Calculated properties

orthorhombic O3Sn2Sr (Pnma) was studied in r2SCAN+rVV10, where its net spin moment equals 0.0 μB/atom.

trigonal Ca2Se3Y (P-3m1) was studied in r2SCAN meta-GGA, where its ρ_calc equals 4.47 g/cc, its E_compound − E_competing phases equals 11 meV per atom, its crystal binding energy relative to isolated atoms equals 4.85 eV per atom and its electronic DOS g(E_F) equals 0.23 per eV per atom.

Within r2SCAN meta-GGA, the (100) surface of La4Co2Sn5 (C2/m) is found to have an E_surf of 0.8 J m-2.

CaSmAl4 (F-43m) was studied in r2SCAN with the coupling to phonons, where its Sommerfeld constant γ from r2SCAN equals 10.22 mJ/(mol K²).

Within HSE06 hybrid DFT, monoclinic GeO4Sr2 (P2_1/c) is found to have a calculated min. direct gap of 5.48 eV, a calculated band gap in the presence of spin-orbit coupling of 5.48 eV, a ρ_calc of 4.94 g/cc and an E_compound − E_competing phases of -43 meV per atom.

Within r2SCAN meta-GGA, ZrNbCu (P4/nmm) is found to have a net spin moment of 0.0 μB/atom.

Within r2SCAN meta-GGA, trigonal BiLi3S3 (P-31m) is found to have a volume of 20 Å³ per atom.

orthorhombic Al2Ca2O9Sn2 (Pbcn) was studied in r2SCAN meta-GGA, where its ρ_calc equals 4.64 g/cc, its E_compound − E_competing phases equals -18 meV per atom and its crystal binding energy relative to isolated atoms equals 5.68 eV per atom.

Within r2SCAN meta-GGA, monoclinic AgAlCdTe3 (Cm) is found to have a static ε_r of 10.

trigonal N3Sc2Y (P-3m1) (temperature: 300, bands: hse06, doping: 19) was studied in Boltzmann transport with scattering in proportion to the density of states (r2SCAN's bands fitted to HSE06's, with spin-orbit coupling), where its n-type Seebeck coefficient S (10¹⁹ cm⁻³, 300 K, DOS-proportional scattering) equals -208 μV/K and its Seebeck coefficient at 300 K and a hole concentration of 10¹⁹ cm⁻³ (scattering rate proportional to the DOS) equals 170 μV/K.

Within r2SCAN+U, the (112) surface of SrMg6MnO8 (P4/mmm) is found to have an E_surf of 1.7 J m-2.

Within Meep, on r2SCAN+rVV10, tetragonal As2BaPd2 (I4/mmm) is found to have a dense-line contrast of the mask of 97.3 % and a mask ΔBF between two pitches of 6.3 nm.

Within r2SCAN+rVV10, tetragonal ordered LiIn0.5Al0.5Te2 (I-4) is found to have a max. principal κ_L (300 K, BTE, r2SCAN) of 5.33 W/(m K).

tetragonal Cu2MgSnTe4 (I-42m) was studied in Boltzmann equation in r2SCAN+rVV10, where its proportion of κ_L due to wave-like phonon tunnelling at 300 K (Boltzmann equation, r2SCAN) equals 1.21 %, its lattice thermal conductivity anisotropy ratio κ_max/κ_min at 300 K (BTE, r2SCAN) equals 1.27, its minimum principal component of κ_ph(300 K) from the BTE at the r²SCAN level equals 5.08 W/(m K), its mean relative phonon linewidth at 300 K (BTE, r2SCAN) equals 1.54 % and its average lattice thermal conductivity at 300 K from the Boltzmann transport equation with r2SCAN equals 6.00 W/(m K).

cubic O3SiSr (Pm-3m) was studied in DD-RSH-CAM with spin-orbit coupling, where its calculated electronic band gap equals 6.1 eV.

Within r2SCAN, from the Fermi surface, C54 TiGe2 (Fddd) is found to have an average plasma frequency ω_p of 5.03 eV.

trigonal CaI2 (P-3m1) was studied in r2SCAN+rVV10, where its lattice thermal conductivity along the a axis at 300 K from the Boltzmann transport equation with r2SCAN equals 3.04 W/(m K), its r2SCAN lattice thermal conductivity κ_L in the b direction at 300 K from the phonon Boltzmann equation equals 3.04 W/(m K), its c-axis κ_lat at 300 K from first-principles Boltzmann transport (r²SCAN) equals 0.72 W/(m K), its mean free path above which phonons carry half of the heat at 300 K (Boltzmann transport, r²SCAN) equals 17.8 nm, its isotropic average of the lattice thermal conductivity tensor at 300 K without isotopic disorder (phonon Boltzmann equation, r2SCAN meta-GGA) equals 2.28 W/(m K) and its relative weight of four-phonon processes in the scattering of heat-conducting phonons at 300 K (r2SCAN Boltzmann transport) equals 16.7 %.

tetragonal Os2SrTa2 (I4/mmm) was studied in r2SCAN meta-GGA, where its lowest principal value of ρ_e-ph at 300 K from the r2SCAN functional equals 34.55 μΩ cm, its resistivity ratio of the least conductive to the most conductive direction at the r2SCAN level equals 1.07, its r2SCAN electron-phonon resistivity at 77 K in the Ziman approximation equals 6.75 μΩ cm, its temperature coefficient of resistivity (TCR) due to electron-phonon scattering at 300 K, calculated with r2SCAN equals 0.350 % per K, its Drude mean free time of electrons at 300 K from the r2SCAN functional equals 9.3 fs and its ħω_p (r²SCAN) equals 3.86 eV.

Within HSE06 hybrid DFT, tetragonal ordered LiSn0.5Ge0.5S2 (I-42m) is found to have a calculated electronic band gap of 2.4 eV.

La2Rh (Pnma) (spin-orbit: if heavy) was studied in isotropic Eliashberg theory in r2SCAN, where its superconducting critical temperature T_c from the isotropic Eliashberg equations equals 2.4 K.

Within r2SCAN+rVV10, cubic Cr2Ti (Fd-3m) is found to have a heat of formation of 0.1 eV per atom.

Within PBEsol with the coupling to phonons, Sn3Se4 (R-3m) is found to have a Sommerfeld coefficient of 9.81 mJ/(mol K²).

Within r2SCAN+rVV10, the monoclinic Be2MgTe3 (22-1) surface (Cc) is found to have an E_surf of 0.6 J m-2.

Within r2SCAN meta-GGA, the trigonal Al6Pd5 (01-13) surface (P-3m1) is found to have an E_surf of 1.3 J m-2.

Within r2SCAN meta-GGA, Heusler Co2GeZn is found to have a largest local moment of 0.76 μB, a net magnetization of 0.00 T, a magnitude of the spin polarisation of the Fermi-level density of states of 0.00 % and a FM stabilisation energy against the most favourable competing order of -33 meV per magnetic atom.

TiW2O8 (C2/c) was studied in r2SCAN+rVV10, where its ρ_calc equals 7.03 g/cc, its E_compound − E_competing phases equals 102 meV per atom and its crystal binding energy relative to isolated atoms equals 6.56 eV per atom.

Within r2SCAN meta-GGA, monoclinic LaP2 (Cc) is found to have a max. principal κ_L (300 K, BTE, r2SCAN) of 3.19 W/(m K).

monoclinic InMg2N4P (Pc) was studied in HSE06+D3, where its volume equals 12 Å³ per atom.

wolframite-type MnMoO4 (P2/c) was studied in harmonic phonons (r2SCAN+U, with PBEsol+U's Born charges), where its lowest ω_opt(Γ) (r2SCAN+U, < 0 if imaginary) equals 99 cm-1, its highest zone-centre mode frequency from r²SCAN+U, neglecting LO–TO splitting equals 831 cm-1, its r2SCAN+U frequency of the lowest cell-doubling zone-boundary phonon (imaginary modes listed as negative) equals 23 cm-1, its r2SCAN+U most negative phonon frequency (0 if no imaginary modes) equals 0 cm-1, its highest r2SCAN+U phonon frequency equals 858 cm-1 and its average vibrational frequency from r2SCAN with a Hubbard U correction equals 373 cm-1. Measurements on MnMoO4 (C2/m) find a highest zone-centre phonon of 944 cm⁻¹ (powder, Raman spectroscopy).

Within r2SCAN with independent particles and HSE06's gap, at 589 nm, α-Ga2O3 (R-3c) is found to have a birefringence at 589 nm (if below the direct band gap) of 0.028 and an index of refraction at λ = 589 nm (if hν is below the direct bandgap) of 1.94.

beta-PdZn (P4/mmm) was studied in anisotropic Eliashberg theory in r2SCAN, where its r2SCAN superconducting critical temperature from the anisotropic Eliashberg equations with any spin–orbit coupling (SOC) correction applied equals 0.0 K.

ScIn2Se4 (R-3m) was studied in r2SCAN+rVV10, where its spin polarization of the current (negative for minority spin) equals 0.00 %, its RMS Fermi velocity v_F,rms equals 3.30 10⁵ m/s, its smallest unscreened plasma frequency for any polarisation direction equals 2.34 eV, its ρλ equals 31.0 10⁻¹⁶ Ω m², its resistivity–mean free path product along the most favorable axis equals 29.1 10⁻¹⁶ Ω m² and its ρλ along the worst axis equals 35.3 10⁻¹⁶ Ω m².